Simulation summary

When a two-dimensional (2D) nanosheet of CuCl is calculated with PBEsol+D3, the ionization energy is 5.40 eV.

When Hf3TiN4 [Pm-3m] (+1% uniaxial strain along [111]) is calculated with DFT (r2SCAN), the lattice constant a is 4.466 Å, the density is 11.92 g/cm³, the mean distance to the nearest neighbour is 2.233 Å, the shortest distance from Ti to its first shell of neighbours is 2.233 Å, the longest distance from Ti to its first shell of neighbours is 2.233 Å and the mean transverse strain is -0.295 %.

When AlNi [Amm2] (started as Amm2) is calculated with revPBE, the computed band gap is 0.00 eV. Measurements on AlNi (CsCl structure, Pm-3m) find a band gap of 0 eV (metallic, no gap).

We ran DFT (PBEsol) on SnSi4C5 [R3m] (+3.6% biaxial strain in the (11-20) plane) and found that its volume is 12.1 Å³/atom.

We ran PET-OMat-S (machine-learned potential) on SnGeSe2 [R-3m] (+3% biaxial strain in the (11-20) plane) and found that its energy relative to the unstrained cell is 12.84 meV/atom and its mean in-plane stress, positive in tension is 2.625 GPa.

We ran vdW-DF-cx on a two-dimensional (2D) nanosheet of TiSe2 (-3% biaxial strain in its plane) and found that its work function is 5.42 eV.

When AlGaYN3 [P3m1] is calculated with PET-OMat-S (machine-learned potential) (remark: doubtful: the cell is unstable against strain in DFT), the shear modulus (Hill average) is 40.88 GPa, the Young's modulus (Hill average) is 111.5 GPa, the elastic constant C11 is 230.4 GPa, the elastic constant C12 is 85.17 GPa, the elastic constant C13 is 72.16 GPa and the elastic constant C33 is 312.3 GPa.

When zinc-blende BN (at 1.5 GPa) is calculated with PET-OMat-S (machine-learned potential), the volume is 5.9 Å³/atom. In the lab, BN (F-43m) at ambient pressure shows a volume of 5.91 Å³/atom (diffraction).

We ran DFT (PBE) on TiSiC2 [P6_3mc] (+2% biaxial strain in the (0001) plane, other dimensions held) and found that its mean distance to the nearest neighbour is 1.946 Å, its shortest distance from C to its first shell of neighbours is 1.898 Å and its longest distance from C to its first shell of neighbours is 2.139 Å.

We ran DFT (PBE) on Al2H [R-3m] and found that its volume is 11.9 Å³/atom.

We ran DFT (PBE) on TiSi [Cmmm] (-1.6% biaxial strain in the (010) plane) and found that its density of states within about 0.2 eV of the Fermi level is 0.597 states/eV per atom, its energy relative to the unstrained cell is 4.896 meV/atom and its mean in-plane stress, positive in tension is -3.428 GPa.

When AlBN2 [P-62m] is calculated with rev-vdW-DF2, the volume is 11.1 Å³/atom.

When Na3VO4 [I-42m] is calculated with DFT (r2SCAN), the volume is 14.7 Å³/atom.

We ran DFT (r2SCAN) on Si4GeC3 [P-43m] (+2% uniaxial strain along [111], other dimensions held) and found that its energy relative to the unstrained cell is 5.596 meV/atom and its uniaxial stress, positive in tension is 7.023 GPa.

We ran DFT (LDA) on HgCdTm4S8 [F-43m] and found that its energy of formation is -1.49 eV/atom.

When MgZn2S3 [Cc] (+3.6% shear strain between [001] and [010]) is calculated with DFT (LDA), the hole mass (harmonic mean over directions) is 0.467 m_e, the energy relative to the unstrained cell is 2.703 meV/atom and the shear stress is 1.219 GPa.